crystal, symmetry, system, theory, volume [Å³ per atom], lab value
Bi₂CaCu₄, R3̄m, -, SOGGA, 19, -
LiRh₂Si₂, P4/mbm, -, HISS, 13, -
trigonal Se, P3121, +3% biaxial strain in the (0001) plane, rev-vdW-DF2, 26, unstrained Se (P3121): volume = 27.26 Å³/atom (diffraction)
LiNbO3-type MgTiO3, R3c, -1% uniaxial strain along [0001], PET-OMAD-S (machine-learned potential), 10, unstrained MgTiO3 (R-3): volume = 10.26 Å³/atom (diffraction)
Sr2NiO2F2, I4/mmm, -, MACE-MPA-0 (machine-learned potential), 15, -
Sn2SeS3, R-3m, -1.2% biaxial strain in the (0001) plane, DFT (PBEsol), 24, -
Cu₇In, Fm3̄m, -, r2SCAN meta-GGA, 13, -
Cu₃SbSe₄, I4̄2m, -, DFT (PBEsol), 22, volume = 22.59 Å³/atom (diffraction)
Fe6Sn3Si2Ge, Immm, -, r2SCAN meta-GGA, 13, -
BeSeTe₄Zn₄, Imm2, (100)-plane biaxial strain: +1.5%, DFT (PBEsol), 26, -
AgAu₂In₂Sn, P4̄m2, (001)-plane biaxial strain: -1.5%, r2SCAN meta-GGA, 23, -
barium zirconate, Imma, -, DFT (PBEsol), 15, BaZrO3 (Pm-3m): volume = 14.73 Å³/atom (diffraction)
CuPdZn₂, Fm3̄m, -, r2SCAN meta-GGA, 13, -
TlSe-type thallium indium ditelluride, -, -, PET-OMat-S (machine-learned potential), 35, volume = 32.28 Å³/atom (diffraction)
Heusler Ru₂SnZr, -, -, PET-OMAD-S (machine-learned potential), 16, -
NbPt₂V, P4/mmm, -, r2SCAN meta-GGA, 15, -
Pb₃Se₂Sn₃Te₄, C2/m, (010)-plane biaxial strain: -3%, r2SCAN meta-GGA, 31, -
Co₂ScZr, Fm3̄m, -, DFT (PBEsol), 15, -
SrNiAuAg, R3m, -, HSE06 hybrid DFT, 23, -
Si₃Sn, Cmcm, (001)-plane biaxial strain: -1%, DFT (PBEsol), 23, -
Al₂Co₃W, P4/mmm, (001)-plane biaxial strain: -1.5%, MS-PBEl, 12, -
C₂MoV₃, P3̄m1, -, PET-OMat-S (machine-learned potential), 11, -
BeCd3Se2Te2, C2, -, DFT (PBEsol), 28, -
molybdenum diphosphide, Cmc2₁, (100)-plane biaxial strain: -2%, DFT (PBEsol), 14, -